DFT results

- monoclinic SiC (Cm), -0.8% strain applied along the [010] axis: GFN1-xTB (tight binding) (remark: doubtful: it relaxed to a cell whose proportions differ from the given one's by over 8%) volume 12 Å³ per atom [experiment: unstrained SiC (R3m): volume = 10.35 Å³/atom (diffraction)]